Simulation summary

W2MoN3 (Pmn21), O substituting for N (next to 3 Mo and 3 W), 16.7% O by r2SCAN+rVV10 → average DOS within approximately ±0.4 eV of the Fermi level 0.334 states/eV per atom
NbN, (10-10) film, about 8 Å thick, with Hf for the outermost Nb by PBE → work function 3.8 eV
silver bismuth sulfide(11-20) (R-3m), film 6.0 angstroms in thickness by PBEsol → work function 4.6 eV
C5 Hf4 Nb1(110) (I4/mmm), film 9.1 angstroms in thickness by r2SCAN → average DOS within approximately ±0.2 eV of the Fermi level 0.186 states/eV per atom
Al5 In1 N6 (R3), neutral vacancy on the N sublattice (site 4 of 4), supercell size: 24 atoms, reference: pure elements by PBEsol → E_form 5.8 eV
alpha-germanium monosulfide, freestanding sheet, 1L by LDA (remark: doubtful: it relaxed to a cell whose proportions differ from the given one's by over 8%) → energy of cleavage 0.6 J/m²
B6 Mg2 Mn1 (C2/m) by PET-OMat-S (machine-learned potential) (remark: without LO-TO splitting) → highest Γ-point phonon frequency 884 1/cm
GeSi5N8 (I-4), neutral Si vacancy (site 2 of 2), 28-atom cell by LDA → calculated widest gap in the density of states around E_F 2.631 eV, calculated HOMO-LUMO gap 0.000 eV
C2 Si1 W1 (P63mc), Al substitutional on Si, sublattice concentration 1/8 by r2SCAN → substitution energy -0.1 eV
InAlPSb (R3m), Ge substituting for Sb, 25% Ge by r2SCAN+rVV10 → average DOS within approximately ±0.4 eV of the Fermi level 0.129 states/eV per atom
C2 Si1 Ta1 (P63mc) by PBEsol → average DOS within approximately ±0.4 eV of the Fermi level 0.278 states/eV per atom
Al3 Ru2 (I4/mmm) by PBEsol → average DOS within approximately ±0.2 eV of the Fermi level 0.275 states/eV per atom
Ge1 Hf1 N2 O1(010) (Cc), film 12.5 angstroms in thickness by PBE → ionization potential (IP) 4.6 eV
Y2Sc2InN5 (C2/m), neutral H interstitial, 30-atom cell, from the pure elements by PBEsol (remark: doubtful: it includes the strain energy of another functional's geometry) → E_form 0.5 eV
In2AsN (P-4m2) by SevenNet-l3i5 (machine-learned potential) → highest Gamma-point phonon wavenumber of the calculated cell 403.2 1/cm, energy of mixing ΔE_mix (reference states: InAs and InN, both in space group F-43m) 166.6 meV per atom
C1 N1 Nb1 W1 (Pmm2) by PBEsol → average DOS within approximately ±0.4 eV of the Fermi level 0.121 states/eV per atom
graphite (carbon) (P63/mmc) by r2SCAN+rVV10 → volume per atom 9 Å³ per atom [experimental value: volume = 8.82 Å³/atom (diffraction)]
Al3 Co1 (Pm-3m) by PBEsol → formation energy per atom -0.2 eV/atom [experimental value: Al3 Co1 (phase not stated): formation enthalpy = -36.4 kcal/mol (298 K)]
Al1 B2 N2 P1(100) (Imm2), film 4.0 angstroms in thickness by PBE+D3 → average DOS within approximately ±0.2 eV of the Fermi level 0.218 states/eV per atom
Al2 Pd1 (Fm-3m) by PBEsol → formation energy per atom -0.6 eV/atom
In2CS (R3m), (11-20) surface, 5.8 Å film by PBE → ionization potential (IP) 4.8 eV
Ba1 Cd1 O2 (P4/mmm) by PBE+D3(BJ) → volume per atom 18 Å³ per atom [experimental value: Ba1 Cd1 O2 (Pnma): volume = 16.86 Å³/atom (diffraction)]
Cd8 S1 Se1 Te6 (Pmm2), neutral vacancy on the Cd sublattice (next to 1 Se and 3 Te), supercell size: 32 atoms, reference: pure elements by PBE+D4 (remark: doubtful: it includes the strain energy of another functional's geometry) → E_form 2.8 eV
ordered Hf0.5Zr0.5O2 (P-4m2), Sb substitutional on Zr, sublattice concentration 1/4 by PW91 → total spin magnetic moment of the cell 1 μ_B, largest local spin magnetic moment μ_spin 0.218 μ_B